Q: What does r2SCAN meta-GGA give for Al5Ni2Tb in Immm, no. 71?
A: The density is 5.29 g cm⁻³, the decomposition energy ΔE<sub>d</sub> (compound minus competing phases) is 9 meV per atom and the Fermi-level density of states is 0.29 per eV per atom.

Task: estimate the r2SCAN meta-GGA result for tetragonal Zn<sub>4</sub>TlP<sub>3</sub> in P4/mmm.
Answer: average volume per atom 19.9 Å3/atom

Q: What does GGA-PBE give for ZrOs2 in P63/mmc?
A: The E<sub>form</sub> is -0.39 eV atom⁻¹.

Q: What does GGA-PBE give for tetragonal Zr<sub>2</sub>Ir<sub>7</sub>Ge in I4/mmm?
A: The calculated bandgap energy is 0.00 eV.

Q: What does HSE06 hybrid DFT give for tetragonal Sr<sub>2</sub>NiWO<sub>6</sub>?
A: The calculated minimum direct band gap is 4.29 eV.
As measured, Sr2NiWO6 (I4/m) has a band gap of 3.3 eV (powder, UV-vis diffuse reflectance).

Task: estimate the r2SCAN+rVV10 result for tetragonal Tl<sub>2</sub>PtSnSe<sub>4</sub> in I4/mcm.
Answer: average volume per atom 27.0 Å3/atom

Task: estimate the GGA-PBE result for monoclinic Rb<sub>2</sub>GeSe<sub>3</sub> in C2/m.
Answer: net magnetization 0.00 μB/atom

Task: estimate the r2SCAN meta-GGA result for TiVMn in P4mm.
Answer: density 5.79 g cm⁻³, decomposition energy ΔE<sub>d</sub> (compound minus competing phases) 55 meV per atom, cohesive energy (E<sub>coh</sub>) 4.29 eV atom⁻¹ and Fermi-level density of states 0.88 per eV per atom

Q: What does r2SCAN+rVV10 give for Pb2(BO3)Br in P321?
A: The density is 6.46 g cm⁻³, the decomposition energy ΔE<sub>d</sub> (compound minus competing phases) is -4 meV per atom and the cohesive energy (E<sub>coh</sub>) is 5.01 eV atom⁻¹.

Task: estimate the r2SCAN+rVV10 result for K2Pt3Se4 in Fmmm.
Answer: average volume per atom 25.3 Å3/atom

Q: What does HSE06 hybrid DFT give for cubic LiTl<sub>2</sub>InF<sub>6</sub> in Fm-3m?
A: The calculated bandgap energy is 5.28 eV.

Q: What does r2SCAN meta-GGA give for monoclinic SmMnCoSiC in C2/m (remark: 4f levels left out)?
A: The calculated bandgap energy is 0.00 eV.

Q: What does the Wannier-Mott model (on r2SCAN's masses and permittivity) give for tetragonal LiBO<sub>2</sub>?
A: The Wannier-Mott exciton binding energy is 0.593 eV and the Wannier-Mott exciton radius is 4.3 angstrom.

Q: What does r2SCAN meta-GGA give for rhombohedral SrCu<sub>4</sub>As<sub>2</sub> in R-3m?
A: The net magnetization is 0.00 μB/atom.

Task: estimate the PBEsol+DMFT at 600 K, paramagnetic result for KMnCl3 in P4/mbm.
Answer: largest DMFT instantaneous on-site magnetic moment (z component) 4.87 Bohr magnetons, largest long-lived local moment along one axis in paramagnetic DMFT 4.9 Bohr magnetons and PM-phase electronic gap within DMFT 4.5 eV

Q: What does r2SCAN+U give for tetragonal Mn<sub>5</sub>H<sub>2</sub>F<sub>8</sub> in P4<sub>2</sub>/mnm?
A: The density is 3.74 g cm⁻³ and the decomposition energy ΔE<sub>d</sub> (compound minus competing phases) is 29 meV per atom.